First-principles data

1. Nd4GeS3 (space group I4/mmm), (100) facet: r2SCAN+rVV10 surface energy 0.84 J/m²
2. CaSrSi (space group Pnma), ISPIN = 1: r²SCAN volume 30.3 Å³ per atom; vs lab value: CaSrSi (Pnma): volume = 30.63 Å³/atom (diffraction)
3. V2Te2O9 (space group Fdd2): r²SCAN density 4.82 g/cm³, energy above competing phases -8 meV/atom, cohesive energy 4.85 eV/atom
4. ZrSb (space group Fm-3m): r²SCAN magnetic moment 0.00 μB per atom
5. Nb6KS8 (space group P-3): r²SCAN formation energy -1.36 eV per atom
6. Sn3Zr5P (space group P63/mcm), (0001) facet: r²SCAN work function 3.57 eV
7. PtTe2Cl6 (space group P-1): r2SCAN+rVV10 density 4.36 g/cm³, energy above competing phases 47 meV/atom, cohesive energy 2.76 eV/atom
8. samarium zirconate (space group Fd-3m): r²SCAN volume 13.6 Å³ per atom
9. CrBa16Ge16Si15 (space group R3): HSE calculated band gap 0.00 eV
10. Sc7Au8PdS16 (space group C2/m): r2SCANh magnetic moment 0.00 μB per atom
11. In2AgSc (space group P4/mmm), neutral In monovacancy (VIn): GGA-PBEsol change of the net moment by a vacancy 0.00 μB
12. Ga7Pd12Sr2 (space group P-6): r²SCAN magnetic moment 0.00 μB per atom
13. B2 FeTi, dilute solid solution of yttrium: r²SCAN heat of solution of Y on Ti's site 2.31 eV, heat of solution of Y on Ti's site at saturation 2.31 eV, change of volume by one atom of Y on Ti's site 9.9 Å³, binding energy of Y on Ti's site with a vacancy 0.46 eV
14. Ga2CuAsSe2 (space group I-4m2): r²SCAN formation energy -0.52 eV per atom
15. CuPtCa (space group Imma), (011) facet: GGA-PBEsol surface energy 1.35 J/m²
16. HgMgS2 (space group I-42d): HSE calculated band gap 2.26 eV